First-principles data

CS14 (R-3m, rhombohedral), at 4 GPa
functional: r2SCAN+D3(BJ)
V/N: 21.1 Å3/atom
expt.: CS14 (R-3m) at ambient pressure: volume 25.30 Å³/atom (diffraction)

ZrCo7 (P-6m2), on the lattice of TiCo7
functional: MACE-MPA-0 (machine-learned potential)
elastic stiffness c44: 66.38 GPa
Poisson's ratio from the Hill-averaged bulk and shear moduli: 0.369
longitudinal wave speed cL in a polycrystal: 6.221 km/s
isotropic aggregate VS: 2.833 km/s
Debye temperature (elastic): 423.8 K

In3S4 (R-3m, rhombohedral)
functional: vdW-DF-cx
mean density of states in a window of roughly ±0.2 eV centred on EF: 0.157 states/eV per atom

Br2GaI (C2/m, monoclinic)
functional: PET-OMat-S+D3(BJ) (machine-learned potential)
minimum optical phonon frequency ω_min at the Γ point (imaginary modes negative): 21.72 1/cm

MgZn2Te3 (Cm)
functional: MACE-MPA-0 (machine-learned potential)
formation energy per atom: -0.62 eV/atom

Al2Ga2Lu (I4/mmm, tetragonal), +2% biaxial strain in the (001) plane
functional: AM05
mean density of states in a window of roughly ±0.2 eV centred on EF: 0.462 states/eV per atom

TiNbCo2Cu (P42/mnm)
functional: r2SCAN+rVV10
remark: doubtful: it includes the strain energy of another functional's geometry
formation energy per atom: -0.05 eV/atom

Cu3NiPdSc (R3m, rhombohedral), +1.5% biaxial strain in the (0001) plane
functional: r2SCAN
out-of-plane strain normal to (0001): -1.280 %

AgCuRb2Te2 (P-6m2, hexagonal)
functional: SevenNet-0 (machine-learned potential)
V/N: 33.9 Å3/atom

Al5MoNiTi (P2, monoclinic)
functional: r2SCAN
mean distance between the molybdenum site and the 12 closest atoms: 2.746 Å

Ca3HfTiO7 (I4mm), at 12 GPa
functional: HSE06
calculated band gap Eg: 3.41 eV

BaLaPSe (R3m, rhombohedral)
functional: MACE-MPA-0+D3(BJ) (machine-learned potential)
bulk modulus B0: 56 GPa

BiGeLiSe3 (P3m1, trigonal)
functional: LDA
V/N: 22.4 Å3/atom

Mg4La2PtCd (Amm2)
functional: LDA
formation energy per atom: -0.43 eV/atom

GeCl3 (R-3), at 1 GPa
functional: PBEsol0
remark: doubtful: the result may owe much to the strain of another method's geometry
589 nm reflectivity: 8.004 %
real refractive index (589 nm): 1.789
real refractive index (193 nm): 1.939
k (193 nm): 0.288

S2Se4Ta2Ti (P3m1, trigonal)
functional: HSE06+D3(BJ)
calculated band gap Eg: 0.00 eV

Br2I4In2Ti (C2/m, monoclinic), on the lattice of In2ZrBr2I4
functional: PBEsol
remark: doubtful
direction-averaged hole mass mh (harmonic mean): 0.584 m_0

SiGe (P4122)
functional: LDA
V/N: 20.9 Å3/atom

BeCd4S5 (I-4, tetragonal), +1.5% biaxial strain in the (001) plane
functional: HSE06
V/N: 23.0 Å3/atom

Be2S5Se2Zn5 (R3m, rhombohedral)
functional: PET-OMat-S (machine-learned potential)
elastic stiffness c44: 31.38 GPa
Poisson's ratio from the Hill-averaged bulk and shear moduli: 0.284
longitudinal wave speed cL in a polycrystal: 5.349 km/s
isotropic aggregate VS: 2.938 km/s
Debye temperature (elastic): 362.3 K

TiGeO4 (I-4)
functional: HSE06
calculated Eg^dir: 6.345 eV
median optical transition energy E_med: 10.29 eV

α-B2Mo, +0.5% uniaxial strain along [1-100]
functional: r2SCAN
V/N: 8.8 Å3/atom
expt.: unstrained B2Mo (P6/mmm): volume 8.27 Å³/atom (diffraction)

Cu2ZnGeTe4 (Aem2)
functional: r2SCAN
V/N: 27.2 Å3/atom

Al3Au2HfPtZr2 (Amm2, orthorhombic)
functional: r2SCAN
mean density of states in a window of roughly ±0.2 eV centred on EF: 0.335 states/eV per atom